Calculated properties

| crystal | symmetry | case | theory | remark | result | expt. |
|---|---|---|---|---|---|---|
| WNb2VO8 | Pm | - | PET-OMat-S (machine-learned potential) | doubtful: it relaxed to a cell whose proportions differ from the given one's by over 8% | lowest optical phonon at the zone centre (negative if imaginary) 38.33 cm⁻¹ | - |
| VW₃Zr₂ | Cmmm | - | DFT (PBEsol) | - | density of states within about 0.2 eV of the Fermi level 1.042 states/eV per atom | - |
| AsBaCeNaO₆ | F4̄3m | - | MACE-MPA-0 (machine-learned potential) | - | energy of formation -2.46 eV/atom | - |
| BaHfO₆Ti₂ | R32 | at p = 9 GPa | DFT (PBEsol) | - | lattice constant a 5.519 Å; lattice constant c 12.91 Å; density 7.423 g/cm³; mean distance to the nearest neighbour 2.008 Å; shortest distance from Hf to its first shell of neighbours 2.023 Å; longest distance from Hf to its first shell of neighbours 2.023 Å | - |
| AlGaSe₃ | R3̄c | - | PBEsol+D3(BJ) | doubtful: it includes the strain energy of another functional's geometry | energy of formation -0.51 eV/atom | - |
| Pt3Fe3Co2 | P-4m2 | - | DFT (PBEsol) | - | density 14.22 g/cm³; mean distance to the nearest neighbour 2.589 Å; lattice constant a 3.678 Å; lattice constant c 7.513 Å; mean distance from the Pt site to its 8 nearest neighbours 2.598 Å | - |
| AgCl₆Cs₂In | Fm3̄m | in the Cs₂AgInBr₆ lattice | r2SCAN meta-GGA | - | mean distance to the nearest neighbour 2.892 Å; mean distance from the Cl site to its 2 nearest neighbours 2.767 Å | - |
| FeMnPd₃Pt₃ | Amm2 | - | optB88-vdW | - | net moment 1.07 μB/atom | - |
| PtS₄Sn | C2/m | - | optB88-vdW | - | mean electron mass 0.42 m_e | - |
| AlGaO₆Sc₂ | P6̄m2 | -0.8% [0001] uniaxial strain | SevenNet-l3i5 (machine-learned potential) | - | volume 10.9 Å³/atom | - |
| NiPtV | Imm2 | +1% [100] uniaxial strain | DFT (PBEsol) | - | volume 12.7 Å³/atom | - |
| C₂NbY | R3̄m | - | DFT (PBE) | - | theoretical band gap 0.00 eV | - |
| ReS₄W | - | 2D sheet, in-plane εxx = εyy = +1% | DFT (PBE) | - | density of states within about 0.2 eV of the Fermi level 0.557 states/eV per atom; energy relative to the unstrained cell 1.698 meV/atom; mean in-plane stress, positive in tension 0.906 N/m | - |
| rutile O₂Ti | P4₂/mnm | - | r2SCAN+D3(BJ) | - | volume 10.3 Å³/atom | volume 10.38 Å³/atom (diffraction) |
| AsTi | Fm3̄m | (001)-plane biaxial strain: -1.5% | r2SCAN meta-GGA | - | density of states within about 0.2 eV of the Fermi level 0.734 states/eV per atom; mean Fermi velocity 4.645 10⁵ m/s; energy relative to the unstrained cell 8.716 meV/atom; mean in-plane stress, positive in tension -5.246 GPa | - |
| NbP₄Ta | Cm | - | DFT (PBEsol) | - | theoretical band gap 0.00 eV | - |